Calculated properties

Bi2Br3I3 in Cm by DFT (LDA) (remark: doubtful: it includes the strain energy of another functional's geometry) → formation energy -0.91 eV atom⁻¹
S1 Se2 Te3 Zn6 in P31m by r2SCAN+D4 (remark: doubtful: it includes the strain energy of another functional's geometry) → formation energy -0.67 eV atom⁻¹
CdBiS2Br in C2/m by DFT (r2SCAN) → formation energy -0.75 eV atom⁻¹
Cd1 O3 Zr1 in R32 by DFT (r2SCAN) (remark: doubtful: it includes the strain energy of another functional's geometry) → formation energy -2.68 eV atom⁻¹
Cd2 Mg1 Se1 Te2 in P3m1 by WC (remark: doubtful: it includes the strain energy of another functional's geometry) → formation energy -0.60 eV atom⁻¹
Al1 Si2 Sr1 Zn1 in P3m1 by SevenNet-l3i5 (machine-learned potential) → formation energy -0.24 eV atom⁻¹
Cu4ZnHgSi2Se8 in C2 by DFT-PBE → formation energy -0.33 eV atom⁻¹
BiSb3Te6 in Pm, sheet, 1 layer by DFT (LDA) → formation energy -0.08 eV atom⁻¹
Ca3 Mg1 O4 in Pm-3m by MACE-MPA-0 (machine-learned potential) → formation energy -2.94 eV atom⁻¹
SnPtS2Se2 in C2/m by optB86b-vdW (remark: doubtful: it includes the strain energy of another functional's geometry) → formation energy -0.48 eV atom⁻¹
Al1 Ga1 In2 Sb4 in P-4m2 by DFT-PBEsol → formation energy -0.08 eV atom⁻¹
Au1 Co1 Si2 in Pmc2_1 by DFT-PBE → formation energy -0.22 eV atom⁻¹
Hf3 N4 O6 Zr3 in Cm by DFT (r2SCAN) → formation energy -2.94 eV atom⁻¹
NaCl-type ScP by MACE-MPA-0 (machine-learned potential) → formation energy -1.50 eV atom⁻¹ [lab value: formation enthalpy = -343 kJ/mol (298 K, Knudsen effusion at 1767-2209 K)]
Bi1 Hf2 Li1 O6 in R3 by DFT-PBEsol → formation energy -2.73 eV atom⁻¹
Co4 Ge4 Hf1 Zr1 in Cmmm by DFT (r2SCAN) (remark: doubtful: it includes the strain energy of another functional's geometry) → formation energy -0.40 eV atom⁻¹
Li1 P5 in Pna2_1 by DFT-PBEsol (remark: doubtful: it includes the strain energy of another functional's geometry) → formation energy -0.21 eV atom⁻¹
Hf1 O1 S5 Sr2 Zr1 in Cm by DFT (LDA) → formation energy -2.21 eV atom⁻¹
Pb3ZrTi2O9 in Pm by DFT (r2SCAN) → formation energy -2.63 eV atom⁻¹
Ti3HfCN3 in R3m by DFT-PBE → formation energy -1.50 eV atom⁻¹
Cd2ZnSeTe2 in Imm2 by DFT (LDA) → formation energy -0.42 eV atom⁻¹
K2NiF4-type Cs2CdCl4 by DFT (LDA) (remark: doubtful: it includes the strain energy of another functional's geometry) → formation energy -1.79 eV atom⁻¹ [lab value: formation enthalpy = -1326 kJ/mol (powder, 298.1 K, solution calorimetry)]
perovskite BaZrS3 in Pnma by DFT-PBE (remark: doubtful: it includes the strain energy of another functional's geometry) → formation energy -1.97 eV atom⁻¹
Sn4SeS3Te4, sheet by DFT-PBE → formation energy -0.20 eV atom⁻¹
zinc-blende GaN in F-43m by DFT-PBE → formation energy -0.46 eV atom⁻¹ [lab value: GaN (P63mc): formation enthalpy = -37.7 kcal/mol, or -0.817 eV/atom (standard heat of formation extracted from N2 equilibrium pressure curve, equilibrium N2 pressure)]
Br3 Cs1 Sc1 in Pm-3m by PET-MAD-S 1.6 (machine-learned potential) → formation energy -1.96 eV atom⁻¹
Al8 Co4 Ni2 Pt1 Rh1 in I4/mmm by DFT-PBE → formation energy -0.68 eV atom⁻¹
alpha-AgF2 in Pbca, 2D sheet, 1 layer by PBE+D3(BJ) → formation energy -0.95 eV atom⁻¹
Ca4 O5 S7 Zr4 in P1 by SevenNet-l3i5 (machine-learned potential) → formation energy -2.27 eV atom⁻¹
As4 Ta5 in I4/m by DFT (r2SCAN) (remark: doubtful: it includes the strain energy of another functional's geometry) → formation energy -0.59 eV atom⁻¹
thortveitite-type In2Si2O7 by DFT (LDA) → formation energy -2.62 eV atom⁻¹
Ir1 Si2 Ti1 in P2_1/m by DFT-PBEsol → formation energy -0.69 eV atom⁻¹